Calculated properties

Fe$_3$GaN [Cmcm]; LDA (VWN); net magnetic moment μ: 0.97 Bohr magnetons per atom
tricesium hexafluoroaluminate [I4/mmm]; HSE06 hybrid DFT; strong-absorption onset (α = 10 μm⁻¹): 9.138 eV; R(589 nm): 3.770 %; refractive index at 589 nm: 1.482; extinction coefficient at 589 nm: 0.000; refractive index at 193 nm: 1.573; extinction coefficient at 193 nm: 0.000
ordered InAs$_{0.2}$Sb$_{0.8}$ [I$\bar{4}$]; DFT (PBEsol) (remark: without LO-TO splitting); highest phonon wavenumber at q = 0 (without LO–TO splitting): 202 1/cm
LaAlH$_6$ [R$\bar{3}$m]; r2SCAN meta-GGA; single-crystal elastic constant C44: 10.67 GPa; ν (Hill average): 0.304
IrMn8 [I4/mmm], on the lattice of IrNi8; SevenNet-l3i5 (machine-learned potential); single-crystal elastic constant C44: 170.6 GPa; ν (Hill average): 0.382; longitudinal wave velocity of the polycrystalline aggregate: 6.601 km s⁻¹; aggregate shear-wave velocity V$_S$: 2.885 km s⁻¹; Debye temperature from elastic constants: 433.1 K
Ti$_3$O [R32], at 2 GPa; r2SCAN meta-GGA; N(E) within ~0.4 eV of E$_F$: 0.668 states/eV per atom
ZnIn$_2$ [Fm$\bar{3}$m]; DFT-LDA; N(E) within ~0.2 eV of E$_F$: 0.359 states/eV per atom
V$_2$Ga [Cmcm]; r2SCAN meta-GGA (remark: doubtful: two programs disagree under PBEsol); extinction coefficient at 589 nm: 3.372
C6H2B2Cl2O4 [P-1]; r²SCAN+D4; V/N: 12.8 Å³/atom [measured: volume = 13.04 Å³/atom (100 K, diffraction)]
CuPd$_5$Cd$_2$ [I4/mmm]; DFT-LDA; N(E) within ~0.2 eV of E$_F$: 0.616 states/eV per atom
SrTiV2O8 [P-3m1]; r2SCAN meta-GGA; electron band mass: 1.09 m_e
Hf$_8$Ru$_3$Pd [P4/mmm]; PET-OMat-S (machine-learned potential); V/N: 18.8 Å³/atom
Ag$_3$Hg$_2$In$_3$Se$_8$ [P$\bar{4}$]; r2SCAN meta-GGA; a-axis length: 6.155 Å; unit-cell parameter c: 12.00 Å; theoretical density: 6.211 g/cm³; ⟨d$_{NN}$⟩: 2.626 Å
Ag3CuS2 [I41/a], +0.8% biaxial strain in the (001) plane; DD-r²SCANH; computed E$_{gap}$: 1.96 eV [measured: unstrained Ag3CuS2 (room-temperature tetragonal, I41/amd): band gap = 1.05 eV (powder, 300 K, diffuse reflectance)]
Cr$_3$NiP$_4$ [Pm]; DFT (PBEsol); V/N: 11.8 Å³/atom
BaSrPdAg$_3$Ga$_4$ [I2$_1$2$_1$2$_1$]; r2SCAN meta-GGA; V/N: 22.2 Å³/atom